- NiTi2HfSi4 in Pm, uniaxial strain ε = -1.5% along [001]: PBE density of states within about 0.2 eV of the Fermi level 0.480 states/eV per atom
- V2GdLaO6 in P4/mmm: PBE (remark: not the ground state; doubtful) density of states within about 0.2 eV of the Fermi level 0.849 states/eV per atom, spin polarisation near the Fermi level 0.12 %
- PbCdO3 in Pm-3m: LDA (remark: doubtful) density of states within about 0.2 eV of the Fermi level 0.167 states/eV per atom
- Pt2HfCa in Amm2, using the BaHfPt2 cell parameters: PBE density of states within about 0.2 eV of the Fermi level 0.549 states/eV per atom, mean Fermi velocity 4.908 10⁵ m/s
- aluminum arsenide in Fm-3m, using the AlP cell parameters: r2SCAN density of states within about 0.2 eV of the Fermi level 0.286 states/eV per atom, mean Fermi velocity 7.580 10⁵ m/s
- TiPbPBr, sheet: PBEsol density of states within about 0.2 eV of the Fermi level 0.762 states/eV per atom, spin polarisation near the Fermi level 22.58 %, largest spin moment on one atom 0.279 μB
- niobium phosphide in P-6m2: LDA+SOC density of states within about 0.2 eV of the Fermi level 0.264 states/eV per atom, mean Fermi velocity 3.033 10⁵ m/s
- Pt2GeSi in Pmc21, under biaxial strain of +2% in the (001) plane, other dimensions fixed: PBEsol density of states within about 0.2 eV of the Fermi level 0.254 states/eV per atom, energy relative to the unstrained cell 13.90 meV/atom, mean in-plane stress, positive in tension 6.872 GPa
- FeMgO3 in R-3, -1% equibiaxial strain in (0001): PBE (remark: doubtful: the average over energy may be far from the value at the Fermi level itself, and can even change the other way) density of states within about 0.2 eV of the Fermi level 0.589 states/eV per atom
- LaMnSi2 in Cmcm, +2% biaxial strain in the (010) plane: PBE density of states within about 0.2 eV of the Fermi level 0.496 states/eV per atom, spin polarisation near the Fermi level -27.02 %, largest spin moment on one atom 1.828 μB [experimental value: LaMnSi2 (Cmcm): ordered moment = 2.07 μB (for Mn, give or take 0.19, at 2 K, by neutron diffraction, on a powder)]
- TiZrGe2 in Pmma, +4.5% [010]/[001] shear strain: PBEsol density of states within about 0.2 eV of the Fermi level 0.493 states/eV per atom, energy relative to the unstrained cell 3.671 meV/atom, shear stress 1.419 GPa
- Pd3Na in I4/mmm, +2% equibiaxial strain in (001): PBE density of states within about 0.2 eV of the Fermi level 1.240 states/eV per atom, mean Fermi velocity 1.905 10⁵ m/s